First-principles data

Compound	Space group	System	expt.	Method	Remark	Calculated electronic band gap [eV]
cubic Mg3Y	Pm-3m	-	-	DFT-HSE06	-	0.00
Ca2CdAs2	Cmc21	-	band gap 1.0 eV (UV/vis absorption)	rev-vdW-DF2	-	0.84
tetragonal MoCu6Al	P4/mmm	-	-	HISS	-	0.00
rhombohedral In5Al2P4As3	R3m	+2.4% biaxial strain in the (0001) plane, other dimensions held	-	r2SCAN+D4	-	0.83
PtSi	Pm-3m	-	PtSi (B31, Pnma): band gap 0 eV (a metal, no gap)	DFT-HSE06	-	0.00
monoclinic AlB3N4	Cm	-	-	GFN1-xTB (tight binding)	doubtful: it relaxed to a cell whose proportions differ from the given one's by over 8%	0.44
rhombohedral perovskite KNbO3	-	-	-	r2SCANh	-	3.51
hexagonal Mg3Ir2RhSn3	P-62m	on the lattice of Mg3Ir2RhGa3	-	r2SCAN+SOC	-	0.00
monoclinic MgHg2S3	Cc	+3.6% uniaxial strain along [010]	-	B3PW91	-	1.81
tetragonal VAg	P4/nmm	-	-	DFT-r2SCAN	-	0.00
trigonal ScGa4AlN6	P3m1	-	-	DFT-r2SCAN	-	2.73
orthorhombic Hf2Zr2CN	Cmmm	-	-	DFT-HSE06	-	0.00
LaPdIn2Si	Imm2	-	-	MS1	-	0.00
triclinic C2ClNO	P-1	at 1.5 GPa	-	HSE06+D3(BJ)	-	4.82
cubic Sn3TaC	Pm-3m	-	-	DFT-HSE06	-	0.00
SrRuO3	I4/mcm	-2% uniaxial strain along [001]	unstrained SrRuO3 (Pnma): band gap 0 eV (a metal, no gap)	DFT-r2SCAN	-	0.00
Ra4Sr2Se5S	C2/m	-	-	DFT-HSE06	-	3.03
CaRhO6Cl	P312	-	-	RS-DDH	-	2.35
AgPbAlTe3	Cm	-	-	r2SCAN0	-	2.39
tetragonal V2Cr3	I4/mmm	-0.5% biaxial strain in the (110) plane	-	DFT-HSE06	-	0.00
monoclinic Ba5SnS6	C2/m	-	-	LDA (VWN)	-	1.81
InAsO4	I41/a	-	-	DD-r2SCANH	-	4.64
monoclinic MgAgInTe3	Cm	on the lattice of MgAgGaTe3	-	DFT-r2SCAN	-	0.96
hexagonal MoNbS2Se2	P-6m2	-	-	HSE06+D3(BJ)	-	0.00